First-principles data

With DFT-PBEsol, we obtain for wurtzite ZnTe (space group P63mc) a shear modulus (Hill average) of 23.77 GPa, a Young's modulus (Hill average) of 61.62 GPa, an elastic constant C11 of 84.50 GPa, an elastic constant C12 of 37.57 GPa and an elastic constant C13 of 27.11 GPa. Experimentally, ZnTe (F-43m) has a shear modulus of 23.4 GPa and a Young's modulus of 61.1 GPa.
Calculations on InGa2AlSb4 (space group Cm) with PET-OMat-S (machine-learned potential) yield a shear modulus (Hill average) of 24.15 GPa, a Young's modulus (Hill average) of 60.98 GPa, a Poisson's ratio (Hill average) of 0.263, a Vickers hardness (empirical estimate) of 3.646 GPa, a longitudinal speed of sound in a polycrystal of 3.858 km/s and a transverse speed of sound in a polycrystal of 2.189 km/s.
With SevenNet-l3i5+D3(BJ) (machine-learned potential), we obtain for ordered GaTe0.25Se0.5S0.25 (space group P3m1) a shear modulus (Hill average) of 11.09 GPa, a Young's modulus (Hill average) of 29.47 GPa, an elastic constant C11 of 63.29 GPa, an elastic constant C12 of 28.01 GPa, an elastic constant C13 of 13.39 GPa and an elastic constant C33 of 37.47 GPa.
Calculations on MoSeTe (space group P-6m2) with rev-vdW-DF2 yield a shear modulus (Hill average) of 33.37 GPa, a Young's modulus (Hill average) of 80.35 GPa, an elastic constant C11 of 151.4 GPa, an elastic constant C12 of 35.84 GPa and an elastic constant C13 of 12.46 GPa.
Calculations on ordered Sn0.5Si0.5O2 (space group Cmmm) with DFT-PBE yield a shear modulus (Hill average) of 122.3 GPa, a Young's modulus (Hill average) of 309.9 GPa, a Poisson's ratio (Hill average) of 0.267, a longitudinal speed of sound in a polycrystal of 8.214 km/s and a transverse speed of sound in a polycrystal of 4.628 km/s.
Calculations on BiSbS3 (space group C2/m) with PBE+D3(BJ) yield a shear modulus (Hill average) of 24.07 GPa and a Young's modulus (Hill average) of 59.43 GPa.
Calculations on Ta5WN6 (tantalum tungsten nitride) (space group P-31m) with SevenNet-l3i5 (machine-learned potential) yield a shear modulus (Hill average) of 149.9 GPa, a Young's modulus (Hill average) of 392.0 GPa, an elastic constant C11 of 533.0 GPa, an elastic constant C12 of 278.3 GPa, an elastic constant C13 of 168.4 GPa and an elastic constant C33 of 775.7 GPa.
With MACE-MPA-0 (machine-learned potential), we obtain for HgZrO2Se (space group P4/mmm) a shear modulus (Hill average) of 42.69 GPa, a Young's modulus (Hill average) of 110.6 GPa, an elastic constant C11 of 307.9 GPa, an elastic constant C12 of 72.67 GPa, an elastic constant C13 of 26.62 GPa and an elastic constant C33 of 92.92 GPa.
Calculations on Hg6S5Se (space group P-4m2) (on the lattice of Cd6S5Se) with DFT-PBEsol (remark: doubtful) yield a shear modulus (Hill average) of 12.58 GPa, a Young's modulus (Hill average) of 35.51 GPa, an elastic constant C11 of 90.54 GPa, an elastic constant C12 of 48.00 GPa, an elastic constant C13 of 62.16 GPa and an elastic constant C33 of 75.24 GPa.
Calculations on BiGaO3 (space group R-3) with SevenNet-0+D3(BJ) (machine-learned potential) (remark: doubtful: it relaxed to a cell whose proportions differ from the given one's by over 8%) yield a shear modulus (Hill average) of 35.00 GPa, a Young's modulus (Hill average) of 93.46 GPa, an elastic constant C11 of 206.0 GPa, an elastic constant C12 of 111.3 GPa, an elastic constant C13 of 85.35 GPa and an elastic constant C33 of 74.24 GPa.
Calculations on AuVO2 (gold vanadium oxide) (space group R-3m) with PET-OMAD-S (machine-learned potential) yield a shear modulus (Hill average) of 24.55 GPa, a Young's modulus (Hill average) of 64.74 GPa, an elastic constant C11 of 270.9 GPa, an elastic constant C12 of 98.28 GPa, an elastic constant C13 of 13.09 GPa and an elastic constant C33 of 29.26 GPa.
With DFT-PBE, we obtain for W2MoO9 (tungsten molybdenum oxide) (space group Cmmm) a shear modulus (Hill average) of 109.1 GPa, a Young's modulus (Hill average) of 269.9 GPa, a Poisson's ratio (Hill average) of 0.237, a longitudinal speed of sound in a polycrystal of 7.600 km/s and a transverse speed of sound in a polycrystal of 4.462 km/s.